First-principles data

At the DFT (PBEsol) level, a K3AuGe4(100) slab in Pmmn, #59 (13.1 Å thick layer) shows a calculated minimum vertical band gap of 0.587 eV.
According to HSE06@PBE, a Ga3AlIn2N6(10-10) slab in P31m, #157 (14.8 Å thick layer) has a calculated minimum vertical band gap of 2.397 eV.
According to DFT (PBE), a scheelite-type BaWO4(001) slab in I4_1/a, #88 (12.9 Å thick layer) has a calculated minimum vertical band gap of 4.485 eV.
According to DFT (PBEsol), a B1 BaTe(110) slab (4.9 Å thick layer) has a calculated minimum vertical band gap of 2.378 eV.
At the DFT (LDA) level, a sheet of InGaTe2 in P63mc (3 layers) shows a calculated minimum vertical band gap of 0.617 eV.
At the DFT (r2SCAN) level, a K2HCl(11-20) slab in R-3m, #166 (4.3 Å thick layer) shows a calculated minimum vertical band gap of 3.783 eV.
At the HSE06@PBE level, BaSrF2Cl2 in Imma shows a calculated minimum vertical band gap of 7.088 eV.
According to DFT (PBEsol), YPb2VO6 in Amm2, #38 has a calculated minimum vertical band gap of 2.570 eV.
At the HSE06@PBE level, a Tl2ZnGeSe4(100) slab in I-42m, #121 (7.9 Å thick layer) shows a calculated minimum vertical band gap of 1.464 eV.
According to PBE+D3(BJ), a free-standing 2D crystal of Bi2Sb2STeSe4 in Pm, #6 (number of layers: 2) has a calculated minimum vertical band gap of 0.426 eV.
At the HSE06@PBE level, a free-standing 2D crystal of ordered W0.5Mo0.5Se2 in C2/m, #12 (1-layer) shows a calculated minimum vertical band gap of 2.081 eV. In the lab, bulk W0.5Mo0.5Se2 (alloy, P63/mmc) shows a smallest direct gap of 1.6 eV (80 K, reflectance).
At the vdW-DF-cx level, a free-standing 2D crystal of γ-ZnCl2 (number of layers: 5) shows a calculated minimum vertical band gap of 3.939 eV.
At the PBEsol+D3(BJ) level, a vacancy-ordered double perovskite Cs2SnI6(111) slab (20.0 Å thick layer) (remark: doubtful: the gap is so narrow that the bands may be crossed or inverted) shows a calculated minimum vertical band gap of 0.124 eV.
According to DFT (r2SCAN), a (11-20) film of KYF4 (about 8 Å thick (on the ordered crystal's own axes)) has a calculated minimum vertical band gap of 7.239 eV.
According to PBE+D3(BJ), In2AlGaSe2Te2 in Pm, #6 has a calculated minimum vertical band gap of 0.260 eV.
At the HSE06@PBE level, the (100) surface of rutile GeO2 in P42/mnm (11.1 Å film) shows a calculated minimum vertical band gap of 3.838 eV. As measured, bulk GeO2 (rutile, P42/mnm) has a band gap of 4.68 eV.